First-principles data

Bi<sub>2</sub>GeMg (I-42d)
functional: PET-OMAD-S (machine-learned potential)
volume: 34.2 Å³/atom

Ge<sub>2</sub>Hf<sub>2</sub>SSe (P4mm)
functional: GGA-PBEsol
volume: 17.6 Å³/atom

ordered Si<sub>0.5</sub>Ge<sub>1.5</sub>C<sub>3</sub> (Cm)
functional: HSE06 hybrid DFT
volume: 10.5 Å³/atom

Ag<sub>2</sub>BaSeSiTe<sub>3</sub> (Cm)
functional: GGA-PBEsol
volume: 29.3 Å³/atom

Mg<sub>2</sub>Pb<sub>4</sub>SSe<sub>4</sub>Te (C2/m)
functional: mBEEF
volume: 26.8 Å³/atom

FO<sub>4</sub>Rb<sub>3</sub>S (P-43m)
functional: HSE06 hybrid DFT
volume: 20.2 Å³/atom

PtSi<sub>2</sub>Zr<sub>2</sub> (Immm)
functional: GGA-PBEsol
volume: 16.6 Å³/atom

Ge<sub>4</sub>IrPt (P4/mmm)
functional: MACE-MPA-0 (machine-learned potential)
volume: 18.1 Å³/atom

NScZr (P-6m2)
functional: DFT-LDA
volume: 15.1 Å³/atom

Ca<sub>2</sub>Cl<sub>2</sub>Te (P-3m1)
functional: r2SCAN meta-GGA
volume: 28.2 Å³/atom

YC (yttrium monocarbide) (Cmcm)
functional: GGA-PBEsol
volume: 15.6 Å³/atom

TiAg (Pm-3m)
functional: r2SCAN meta-GGA
volume: 17.4 Å³/atom
experiment: TiAg (P4/mmm): volume 17.17 Å³/atom (diffraction)